Within PBEsol, C3 Ta1 Zr2(10-10) (P-3m1) (8.4 Å thick) is found to have a surface energy σ of 3.7 J/m2.
Within LDA, a zinc-for-cobalt substitution (4-fold site) in Co5 O8 (F-43m) (sublattice concentration 1/10) (remark: doubtful) is found to have a density of states N(E) averaged over approximately E_F ± 0.4 eV of 0.682 states/eV per atom and a spin polarization around the Fermi energy of -46.24 %.
Within HSE06@PBE, the (111) surface of diamond cubic Si (Fd-3m) (12.6 Å film, hydrogen-capped) is found to have a valence band maximum below the vacuum level of 5.1 eV.
A tin-for-aluminum substitution (site 2 of 2) in Al2 Ga1 N3 (P3m1) (sublattice concentration 1/8) was studied in PBEsol, where its lattice constant a equals 3.166 angstrom, its c-axis length equals 7.754 angstrom, its mean dopant-site bond length (CN = 4) equals 2.092 angstrom and its relative change in volume per atom equals 4.123 %.
Within rev-vdW-DF2, Sb3 Sc1 Se2 Te4 (Pm) is found to have a formation enthalpy of -0.5 eV per atom.
Cs3 I9 Pb2 Sn1 (P-3m1) was studied in SevenNet-0 (machine-learned potential) (remark: doubtful: the cell and its end members may not have kept one structure), where its enthalpy of mixing ΔH_mix from the Pm-3m end members CsSnI3 and CsPbI3 equals 0.778 meV atom⁻¹.
The (101) surface of TiBrCl (P4/nmm) (10.8 Å film) was studied in PET-OMat-S (machine-learned potential), where its surface energy σ equals 0.0 J/m2.
Within PBEsol, Na8 S3 Se1 (Pm-3m) is found to have an aggregate shear-wave velocity V_S of 2.894 km s⁻¹ and an elastic Debye temperature θ_D of 333.7 K.
WZ indium(III) phosphide(10-10) (14.5 Å thick) was studied in HSE03, where its calculated band gap equals 1.4 eV. Experiment gives InP (P63mc) a band gap of 1.42 eV (nanostructure, 300 K, photoluminescence).
The (001) surface of rutile WO2 (P42/mnm) (5.4 Å film) was studied in PBE, where its workfunction equals 3.8 eV. When WO2 (P21/c) is measured, the work function is 4.95 eV.
vacancy-ordered double perovskite rubidium hexachloroplatinate(IV) (Fm-3m) was studied in SCAN, where its calculated band gap equals 2.3 eV.
Within HSE06, perovskite barium zirconium sulfide(001) (10.5 Å thick) (remark: doubtful: a label or description may not fit the structure that was computed) is found to have a valence band maximum below the vacuum level of 6.3 eV.